Computed values

| Crystal | Symmetry | Case | Method | Remark | Result | experiment |
|---|---|---|---|---|---|---|
| tetragonal AgAl8(101) slab | No. 139 | slab thickness = 10.9 Å | DFT-HSE06 | - | DOS within ~0.2 eV of EF 0.391 states/eV per atom | - |
| Rb2LiCrI6 | - | (10-10) thin film, ca. 14 Å thick, in the ordered crystal's own setting | DFT-HSE06 | - | computed band-gap energy 2.06 eV | - |
| rhombohedral silver indium diselenide (AgInSe2) | No. 160 | - | OFR2 | - | DOS within ~0.2 eV of EF 0.180 states/eV per atom; average vF 2.728 10⁵ m/s | - |
| orthorhombic Ca2IrPt3Si4 | No. 21 | Ca-site Ti (TiCa), sublattice concentration 1/6 | vdW-DF-C09 | - | DOS within ~0.4 eV of EF 0.412 states/eV per atom | - |
| rhombohedral Sc4Ir3(0001) slab | No. 166 | slab thickness = 7.3 Å | DFT-PBEsol | - | work function Φ 2.82 eV | - |
| tetragonal Ba2ZrTiO6 | No. 99 | Ti-site Sb (SbTi), sublattice concentration 1/4 | DFT-r2SCAN | - | computed widest gap in the density of states around EF 2.890 eV; computed occupied-unoccupied gap 0.000 eV | undoped Ba2ZrTiO6 (alloy, Pm-3m): band gap 3.3 eV (diffuse reflectance) |
| Sb4O5Cl2 | P21/c | F substituting for Cl, 1 in 8 | SevenNet-0 (machine-learned potential) | - | substitutional energy -1.66 eV | - |
| trigonal Ga6SbAs5 | No. 157 | neutral interstitial Ga (Ga_i), supercell size: 36 atoms, reference: pure elements | DFT-r2SCAN | doubtful | formation enthalpy 2.53 eV | - |
| Ga2Al2PSb3 | Pmm2 | - | WC | - | formation energy per atom -0.19 eV per atom | - |
| Fe2Ge | - | (110) film, about 11 Å thick, with Mn for the outermost Fe | DFT-HSE06 | doubtful | work function Φ 4.07 eV | - |
| palladium(II) selenite (PdSeO3) | - | atomically thin sheet | DFT-r2SCAN | - | IP 5.11 eV | - |
| B2 RuAl | Pm-3m | Sn substituting for Ru, 1 in 16 | PET-MAD-S 1.6 (machine-learned potential) | - | substitutional energy 1.32 eV | - |
| orthorhombic Nb2MoGe6(001) slab | No. 21 | slab thickness = 13.4 Å | DFT (LDA) | - | DOS within ~0.2 eV of EF 0.593 states/eV per atom | - |
| LaCu2P2 | P4/nmm | (100) surface, 8.4 Å film | vdW-DF2 | doubtful: it includes the strain energy of another functional's geometry | γ_surf 0.50 J m⁻² | - |
| tetragonal vanadium(IV) oxide (VO2) | No. 87 | (100) facet, slab thickness = 15.0 Å | DFT-HSE06 | - | net spin moment 0.33 Bohr magnetons per atom | - |
| PdNb2Te6 | - | atomically thin sheet | DFT-r2SCAN | - | unit-cell edge length a 3.598 Å; unit cell dimension b 20.31 Å; geometric thickness (center to center of the outermost atoms) 4.234 Å | - |